Calculated properties

| formula | symmetry | system | theory | remark | total magnetization of the cell [μB] | largest single-site spin moment (m_max) [μB] | experimental value |
|---|---|---|---|---|---|---|---|
| sodium hexafluorogallate (Na3GaF6) | R-3, #148 | neutral vacancy on the Na sublattice (VNa) (site 1 of 2), calculated in a cell of 30 atoms | r²SCAN+rVV10 | - | 1 | 0.112 | - |
| Ba2CdSe2F2 | P-4m2, #115 | S on the F site (SF) (site 1 of 2), 1 of 8 replaced | r²SCAN | - | 1 | 0.346 | - |
| In4Ga2P5As | Cm, #8 | neutral vacancy on the In sublattice (VIn) (site 1 of 4), calculated in a cell of 36 atoms | r²SCAN | doubtful: the moment doesn't fit the electron count, so bands are partly filled on this k-mesh | 1.667 | 0.438 | - |
| Sr3Ga3Ge2TaO14 | P321, #150 | neutral vacancy on the Ge sublattice (VGe), calculated in a cell of 46 atoms | GAM | - | 2 | 0.985 | - |
| chalcopyrite cadmium silicon phosphide | - | Mn on the Cd site (MnCd), 1 of 10 replaced | PBEsol+U | - | 5.001 | 4.467 | - |
| MgO8Cl2 | P21/c, #14 | F on the O site (FO) (site 4 of 4), 1 of 32 replaced | r²SCAN+rVV10 | - | 1 | 0.240 | - |
| PtNiPb2O6 | R3, #146 | neutral vacancy on the Pb sublattice (VPb) (site 1 of 2), calculated in a cell of 40 atoms | HSE12 | not the ground state | 6.996 | 1.765 | - |
| YAgHfS4 | Imma | neutral Y vacancy, 28-atom cell | GGA-PBEsol | doubtful | 0.274 | 0.034 | - |
| tetragonal diiron boride | I4/mcm, #140 | - | HSE | - | 40.82 | 2.816 | ordered moment 1.9 μB (tetragonal CuAl2-type, for Fe) |
| cubic hafnium(IV) nitride | - | Pd on the Hf site (PdHf), x_Pd = 4.17% | AM05 | doubtful: the moment doesn't fit the electron count, so bands are partly filled on this k-mesh | 0.683 | 0.235 | - |
| Li2MnBr4 | Cmmm, #65 | Se on the Br site (SeBr) (5-fold site), 1 of 16 replaced | r²SCAN | - | 19 | 4.602 | - |
| CoAlCl6 | - | Ge on the Co site (GeCo) in a sheet, 1 of 4 replaced | r²SCAN | doubtful: the cells may be in different spin or electronic states, so their differences needn't come from the stated change | 11 | 2.853 | - |
| lithium manganese phosphate (LiMnPO4) | Cmcm, #63 | Fe on the Mn site (FeMn), 1 of 4 replaced | r²SCAN | not the ground state | 19 | 4.565 | - |
| c-zirconium(IV) nitride | I-43d, #220 | Rh on the Zr site (RhZr), x_Rh = 16.7% | WC | doubtful: the moment doesn't fit the electron count, so bands are partly filled on this k-mesh | 0.676 | 0.325 | - |
| glaserite-type K3NaMo2O8 | P-3m1, #164 | N on the O site (NO) (3-fold site), 1 of 24 replaced | GGA-PBEsol | - | 1 | 0.558 | - |
| MgZn3S2Te2 | Pm, #6 | As on the Te site (AsTe) (next to 2 Mg and 2 Zn), x_As = 12.5% | GGA-PBEsol | doubtful: the moment doesn't fit the electron count, so bands are partly filled on this k-mesh | 0.556 | 0.122 | - |